monoclinic ordered SnS0.4Te0.6 (Cm, No. 8), (001) plane strained biaxially by +2% by SevenNet-0 (machine-learned potential) (remark: doubtful) => average in-plane stress (tensile positive) 0.794 GPa
tetragonal ordered Zr0.25Ti0.75Ag (P4mm, No. 99) by r2SCAN (remark: doubtful) => total EPC strength λ 0.279
hexagonal TiSiC2 (P6_3mc, No. 186) by MS-PBEl => hole effective mass (harmonic mean over directions) 0.667 m_e
trigonal HfTaN2 (P-3m1, No. 164) by PET-OMAD-S (machine-learned potential) => E_f -1.3 eV per atom
cubic Mg2SiSe4 (Fd-3m, No. 227), at a pressure of 1.5 GPa by r2SCAN => mean atomic volume 22 Å³/atom
rhombohedral KLaSSe (R3m, No. 160) by r2SCAN => average high-frequency dielectric constant 4.587, direction-averaged n(0) 2.142, double refraction (ne − no) -0.281
tetragonal YRuIrSi2 (I-4m2, No. 119) by AM05 => mean atomic volume 16 Å³/atom
rhombohedral ordered K0.2Na0.8Cl (R-3m, No. 166) by r2SCAN => E_f -2.1 eV per atom
hexagonal La2Cu2I (P-6m2, No. 187), using the La2Ni2I cell parameters by r2SCAN (remark: doubtful: two programs disagree under PBEsol) => ħω_p,c 1.212 eV, ρλ product along [001] 79.64 10⁻¹⁶ Ω m²
trigonal HfZrTiTe6 (P3m1, No. 156) by LDA (remark: doubtful: it includes the strain energy of another functional's geometry) => E_f -0.8 eV per atom
orthorhombic In3AlAs3Sb (Pmm2, No. 25) by PBEsol => ΘD (elastic) 246.5 K
orthorhombic ordered Hf0.5Zr0.5B (Amm2, No. 38) by PBEsol => lowest zone-center optical phonon frequency (negative if imaginary) 194.6 cm^-1, total EPC strength λ 0.433, electronic mean free path at T = 300 K 4.366 nm
Ca2Zn3 (Immm) by PBEsol => isotropic aggregate VP 4.356 km s⁻¹, vt (polycrystal) 2.480 km s⁻¹, ΘD (elastic) 293.7 K
tetragonal Li2TlI3 (P-4m2, No. 115) by LDA => E_f -1.3 eV per atom
LiZr3 (Pmmn) by r2SCAN => density of states within about 0.2 eV of the Fermi energy 0.976 states/eV per atom
orthorhombic YAgSSe (Cmm2, No. 35) by HSE06 => E_f -1.5 eV per atom
trigonal ScLaPt2Al2 (P-3m1, No. 164), at a pressure of 8 GPa by HSE06 (remark: without LO-TO splitting) => highest phonon wavenumber at q = 0 (without LO–TO splitting) 355 cm^-1
orthorhombic TaV2Pd2 (Fmmm, No. 69) by r2SCAN+SOC => density of states within about 0.4 eV of the Fermi energy 0.916 states/eV per atom, alloy formation enthalpy from the I4/mmm parent compounds Ta3Pd2 and V3Pd2 62.54 meV atom⁻¹
hexagonal LiSrAs (P6_3/mmc, No. 194) by revTPSS => mean atomic volume 24 Å³/atom; vs measured: LiSrAs (Pnma): volume = 23.13 Å³/atom (295 K, diffraction)
tetragonal Ti2Ir (I4/mmm, No. 139) by RPA@r2SCAN => E_f -0.7 eV per atom
orthorhombic ordered Sc0.5In0.5N (Pmn2_1, No. 31) by HSE06 => calculated bandgap energy 2.5 eV
Sc4AsSb3 (Cmmm) by r2SCAN => calculated bandgap energy 0.0 eV
monoclinic Cs3KLi2P2 (Pm, No. 6) by HSE06 => calculated bandgap energy 1.6 eV
monoclinic Cu2Ga2Se3Te (C2, No. 5), +2.4% shear, axes [100] and [010] by HSE06 (remark: without LO-TO splitting) => highest phonon wavenumber at q = 0 (without LO–TO splitting) 244 cm^-1
monoclinic Cu10InSn (C2/m, No. 12), (010) plane strained biaxially by -2.4% by PET-MAD-S 1.6 (machine-learned potential) => lowest zone-center optical phonon frequency (negative if imaginary) 45.47 cm^-1
hexagonal ordered Mo0.25W0.75Se2 (P-6m2, No. 187) by LDA => lowest zone-center optical phonon frequency (negative if imaginary) 97.19 cm^-1
orthorhombic Au2CdHfSe2Te2 (Fmm2, No. 42), using the Ag2CdHfSe2Te2 cell parameters by MACE-MPA-0 (machine-learned potential) (remark: without LO-TO splitting) => highest phonon wavenumber at q = 0 (without LO–TO splitting) 192 cm^-1
rhombohedral Ga2Al3P3Sb2 (R3m, No. 160) by HSE06 => mean atomic volume 24 Å³/atom
orthorhombic Au2AgZn (Cmmm, No. 65) by PBEsol => compression modulus 141 GPa
orthorhombic AgGaSn (Fmmm, No. 69) by BLYP (remark: doubtful: it includes the strain energy of another functional's geometry) => E_f 0.2 eV per atom
BeO (Pm-3n), at 15 GPa by Tersoff (force field) => lowest zone-center optical phonon frequency (negative if imaginary) -119.6 cm^-1
rhombohedral Hf2SnS3Se3 (R3, No. 146), using the Hf2TiS3Se3 cell parameters by TPSS => calculated minimum direct band gap 0.845 eV